## Ti in P6/mmm, substitutional Rh atom (11-fold site), on 1 of 36 sublattice sites
r2SCAN results
lattice parameter a: 4.553 angstrom
unit-cell parameter c: 2.828 angstrom
⟨d⟩ from the doped site to its 11 NNs: 2.878 angstrom
per-atom volume change ΔV/V_0: -0.527 %

## Cs2ZnS2 in Ibam
r2SCAN results
lattice parameter a: 7.273 angstrom
unit-cell edge length b: 13.92 angstrom
unit-cell parameter c: 6.389 angstrom

## YCo2In in Pmma
r2SCAN results
lattice parameter a: 4.974 angstrom
unit-cell edge length b: 4.019 angstrom
unit-cell parameter c: 7.261 angstrom

## In3AlPSb3 in Pmm2
r2SCAN results
lattice parameter a: 4.452 angstrom
unit-cell edge length b: 4.452 angstrom
unit-cell parameter c: 12.59 angstrom

## Ca5Pt2 in P-1, Y replacing Ca (10-fold site), on 1 of 20 sublattice sites
r2SCAN results
lattice parameter a: 6.672 angstrom
unit-cell edge length b: 7.619 angstrom
unit-cell parameter c: 8.676 angstrom
⟨d⟩ from the doped site to its 2 NNs: 2.797 angstrom
per-atom volume change ΔV/V_0: -0.168 %

## FePtPd3Ni3 in P-4m2, Ga replacing Ni (next to 4 Ni, 4 Pd and 4 Pt), on 1 of 12 sublattice sites
PBEsol results
lattice parameter a: 3.702 angstrom
unit-cell parameter c: 7.552 angstrom
⟨d⟩ from the doped site to its 12 NNs: 2.658 angstrom
per-atom volume change ΔV/V_0: 0.700 %

## FePt2Au, (11-20) film, thickness ≈ 8 Å
PBEsol results
lattice parameter a: 4.769 angstrom
unit-cell edge length b: 9.163 angstrom
average nearest-neighbor distance: 2.577 angstrom
thickness between the outermost atoms: 7.066 angstrom

## SrCaCuGe2Si in Fmmm, Na replacing Ca, on 1 of 4 sublattice sites
r2SCAN results
lattice parameter a: 8.273 angstrom
unit-cell edge length b: 9.053 angstrom
unit-cell parameter c: 14.29 angstrom
⟨d⟩ from the doped site to its 12 NNs: 3.280 angstrom
per-atom volume change ΔV/V_0: 0.246 %

## MgHgCdTe3 in P3m1, In replacing Hg (site 2 of 2), on 1 of 6 sublattice sites
r2SCAN results
lattice parameter a: 4.648 angstrom
unit-cell parameter c: 22.58 angstrom
⟨d⟩ from the doped site to its 4 NNs: 2.909 angstrom
per-atom volume change ΔV/V_0: 1.000 %

## Hf2C in P-3m1
PBEsol results
lattice parameter a: 3.251 angstrom
unit-cell parameter c: 5.268 angstrom
density: 12.71 g/cm^3
average nearest-neighbor distance: 2.257 angstrom
avg. distance from Hf to its 3 NNs: 2.257 angstrom

## C40 CrSi2, S replacing Cr, on 1 of 9 sublattice sites
r2SCAN results
lattice parameter a: 4.427 angstrom
unit-cell parameter c: 6.362 angstrom
per-atom volume change ΔV/V_0: 3.642 %

## Co5Ni3Ag2 in P3m1, Cd replacing Ag (next to 6 Ag, 3 Co and 3 Ni), 25% Cd-doped
PBEsol results
lattice parameter a: 2.570 angstrom
unit-cell parameter c: 20.78 angstrom
⟨d⟩ from the doped site to its 12 NNs: 2.672 angstrom
per-atom volume change ΔV/V_0: 0.797 %

## SnGe4 in C2/m, Al replacing Sn, on 1 of 6 sublattice sites
r2SCAN results
lattice parameter a: 7.086 angstrom
unit-cell edge length b: 4.091 angstrom
unit-cell parameter c: 17.25 angstrom
⟨d⟩ from the doped site to its 4 NNs: 2.563 angstrom
per-atom volume change ΔV/V_0: -1.980 %

## MgPd6Ag5 in C2/m
r2SCAN results
lattice parameter a: 4.054 angstrom
unit-cell edge length b: 12.21 angstrom
unit-cell parameter c: 7.729 angstrom

## Sr2MgIr4Sb3 in P-4m2, Sn substituting for Sb (5-fold site), 1 in 12
r2SCAN results
lattice parameter a: 4.378 angstrom
unit-cell parameter c: 11.19 angstrom
⟨d⟩ from the doped site to its 5 NNs: 2.664 angstrom
per-atom volume change ΔV/V_0: 0.138 %

## stannite Cu2CdSnSe4 in I-42m, Mn substituting for Cu, 1 in 10
r2SCAN results
lattice parameter a: 5.879 angstrom
unit-cell parameter c: 11.55 angstrom
⟨d⟩ from the doped site to its 4 NNs: 2.535 angstrom
per-atom volume change ΔV/V_0: 1.607 %

## KTlTe2 in I4/mcm, I substituting for Te, 1 in 16
r2SCAN results
lattice parameter a: 8.728 angstrom
unit-cell parameter c: 7.521 angstrom
⟨d⟩ from the doped site to its 2 NNs: 3.233 angstrom
per-atom volume change ΔV/V_0: 0.007 %

## FeIrCo4 in Pmmm, Pt substituting for Fe, 1 in 6
PBEsol results
remark: not the ground state
lattice parameter a: 2.557 angstrom
unit-cell edge length b: 3.498 angstrom
unit-cell parameter c: 7.573 angstrom
⟨d⟩ from the doped site to its 12 NNs: 2.537 angstrom
per-atom volume change ΔV/V_0: 1.121 %

## TaNbNi in Fddd
r2SCAN results
lattice parameter a: 5.057 angstrom
unit-cell edge length b: 8.431 angstrom
unit-cell parameter c: 17.48 angstrom
density: 11.86 g/cm^3
average nearest-neighbor distance: 2.552 angstrom
smallest interatomic separation: 2.458 angstrom

## HfSn2S2Se4, As replacing S in a sheet, on 1 of 6 sublattice sites
r2SCAN results
lattice parameter a: 3.720 angstrom
unit-cell edge length b: 19.91 angstrom
thickness between the outermost atoms: 3.276 angstrom
⟨d⟩ from the doped site to its 3 NNs: 2.663 angstrom
relative change in area per atom: 0.146 %

## Ta2Se in P4/nmm
r2SCAN+D3(BJ) results
lattice parameter a: 3.362 angstrom
unit-cell parameter c: 9.923 angstrom
density: 13.05 g/cm^3
average nearest-neighbor distance: 2.718 angstrom
average spacing between neighboring layers: 9.922 angstrom
lab value: a = 3.375, c = 9.832 Å (diffraction)

## alpha-V2O5 in Pmmn, Mn substituting for V, 1 in 8
r2SCAN results
lattice parameter a: 3.564 angstrom
unit-cell edge length b: 11.37 angstrom
unit-cell parameter c: 4.407 angstrom
⟨d⟩ from the doped site to its 5 NNs: 1.790 angstrom
per-atom volume change ΔV/V_0: 0.113 %

## Mg2SiO4 in Cmc21, Ir replacing Mg (4-fold site), on 1 of 12 sublattice sites
r2SCAN results
lattice parameter a: 2.769 angstrom
unit-cell edge length b: 9.406 angstrom
unit-cell parameter c: 9.527 angstrom
⟨d⟩ from the doped site to its 4 NNs: 2.052 angstrom
per-atom volume change ΔV/V_0: 2.216 %

## Y2NiAl4Si2 in I4/mmm
r2SCAN results
lattice parameter a: 4.100 angstrom
unit-cell parameter c: 19.19 angstrom

## Ti5S4 in I4/m
r2SCAN results
lattice parameter a: 9.383 angstrom
unit-cell parameter c: 3.364 angstrom

## MgPt2Si2 in C2/m
r2SCAN results
lattice parameter a: 5.489 angstrom
unit-cell edge length b: 6.850 angstrom
unit-cell parameter c: 4.811 angstrom

## RuAgF6 in R-3
r2SCAN results
lattice parameter a: 5.149 angstrom
unit-cell parameter c: 15.04 angstrom

## GaAl3As4 in Cm, Ge replacing Ga (site 1 of 2), on 1 of 4 sublattice sites
r2SCAN results
lattice parameter a: 26.31 angstrom
unit-cell edge length b: 4.027 angstrom
unit-cell parameter c: 6.971 angstrom
⟨d⟩ from the doped site to its 4 NNs: 2.518 angstrom
per-atom volume change ΔV/V_0: 0.578 %

## LaCoAl6 in P4/mmm, Ga replacing Al (5-fold site), on 1 of 24 sublattice sites
r2SCAN results
lattice parameter a: 4.206 angstrom
unit-cell parameter c: 8.337 angstrom
⟨d⟩ from the doped site to its 5 NNs: 2.602 angstrom
per-atom volume change ΔV/V_0: -0.431 %

## UAs in Pm-3m
PBEsol results
lattice parameter a: 3.450 angstrom

## RbAgZnSe2 in C2/m, In replacing Zn, on 1 of 6 sublattice sites
r2SCAN results
lattice parameter a: 6.175 angstrom
unit-cell edge length b: 14.06 angstrom
unit-cell parameter c: 6.629 angstrom
⟨d⟩ from the doped site to its 4 NNs: 2.769 angstrom
per-atom volume change ΔV/V_0: 2.725 %

## Sn3Ge7Si2 in Cm, Al replacing Ge (site 3 of 7), on 1 of 21 sublattice sites
r2SCAN results
lattice parameter a: 13.79 angstrom
unit-cell edge length b: 4.118 angstrom
unit-cell parameter c: 11.79 angstrom
⟨d⟩ from the doped site to its 4 NNs: 2.507 angstrom
per-atom volume change ΔV/V_0: 0.154 %